DFT results

Task: estimate the r2SCAN result for 6H-ZnS (P63mc, No. 186) (ε_biax = -2% in the (10-10) plane).
Answer: cell volume per atom 19 Å^3/atom
Experiment gives unstrained ZnS (10-layer polytype, P63mc) a volume of 19.76 Å³/atom (diffraction).

Task: estimate the SevenNet-0 (machine-learned potential) result for tetragonal AuZnAg8La10 (I4/mmm, No. 139).
Answer: shear modulus (VRH average) 9.34 GPa, polycrystalline Young's modulus (Hill) 26.42 GPa, elastic stiffness c11 65.15 GPa, elastic stiffness c12 44.00 GPa, elastic stiffness c13 45.50 GPa and elastic stiffness c33 58.93 GPa

Task: estimate the PBEsol result for tetragonal CuPt4Ni3 (P4/mmm, No. 123) ([001] axis strained uniaxially by +3%).
Answer: unit-cell parameter a 2.667 Å, unit-cell edge length c 14.70 Å, mass per unit volume 16.20 g/cm³, mean distance to the closest neighbouring atom 2.623 Å, shortest center-to-vertex distance in the Pt coordination polyhedron 2.613 Å and longest Pt bond length in the first coordination shell 2.673 Å

Q: What does PBEsol+SOC give for hexagonal IrHfSi (P-62m, No. 189)?
A: The electronic density of states near the Fermi level (within about 0.2 eV) is 0.464 states/eV per atom.

Q: What does PBEsol give for monoclinic Au4PtCr3 (P2/m, No. 10) (uniaxial [100] strain of +2.4%, laterally clamped)?
A: The mean distance to the closest neighbouring atom is 2.783 Å, the shortest center-to-vertex distance in the Pt coordination polyhedron is 2.812 Å and the longest Pt bond length in the first coordination shell is 2.871 Å.

Task: estimate the PBEsol result for tetragonal In2B3N5 (I-4m2, No. 119).
Answer: calculated band gap Eg 0.6 eV

Task: estimate the TASK result for Ca4BiTe2Br (Cmme).
Answer: calculated band gap Eg 1.4 eV

Q: What does PBEsol give for In5AlP6 (C2/m)?
A: The electronic density of states near the Fermi level (within about 0.4 eV) is 0.440 states/eV per atom.